Computed values

DFT (LDA) gives Zr3CdC (Pm-3m) a calculated band-gap energy of 0.00 eV.
DFT (LDA) predicts that Al2Ga3PSb4 (#160) has a calculated band-gap energy of 0.00 eV.
evGW@r2SCAN predicts that MgZn2O3 (I4/mmm) (at 6 GPa) (remark: doubtful: differences from other cells or methods may come from unequal k-meshes, smearings or other settings) has a calculated band-gap energy of 4.73 eV. Experiment gives MgZn2O3 (alloy, P63mc) a band gap of 3.99 eV (film, optical transmission).
HISS predicts that V3S2Se3Te (Cm) has a calculated band-gap energy of 0.00 eV.
r2SCAN+D4 predicts that ordered Mg0.4Zn0.6Te (#119) has a calculated band-gap energy of 2.05 eV.
WC predicts that CMgN2 (#166) (ε_biax = +2% in the (0001) plane, all other strains zero) has a calculated band-gap energy of 3.80 eV.
LC-ωPBE predicts that AgIrS2 (R-3m) has a calculated band-gap energy of 6.86 eV.
DFT-PBEsol predicts that ordered Ga0.5Al0.5N (#160) (pressure: 4 GPa) has a calculated band-gap energy of 2.78 eV.
DD-RSH-CAM gives In2SiGeO7 (Imma) a calculated band-gap energy of 4.65 eV.
HSE12s gives Ni2Sc2Si (#71) (ε_biax = -2.25% in the (001) plane) a calculated band-gap energy of 0.00 eV.
GW (G0W0 from HSE06) gives CdCu2SeSiTe3 (#8) (uniaxially strained by -2% along [100]) a calculated band-gap energy of 1.29 eV.
CAM-B3LYP+SOC gives Ag2HgSSnTe3 (#8) (pressure: 2 GPa) a calculated band-gap energy of 2.61 eV.
DFT-HSE06 gives Ba5SrZn2 (I4/mmm) a calculated band-gap energy of 0.00 eV.
DFT-HSE06 predicts that In2NP (#156) (pressure: 1 GPa) has a calculated band-gap energy of 0.00 eV.
HISS gives CZr2 (#12) a calculated band-gap energy of 0.00 eV.
DD-r2SCANH predicts that O7Sn2Sr3 (#65) has a calculated band-gap energy of 4.91 eV.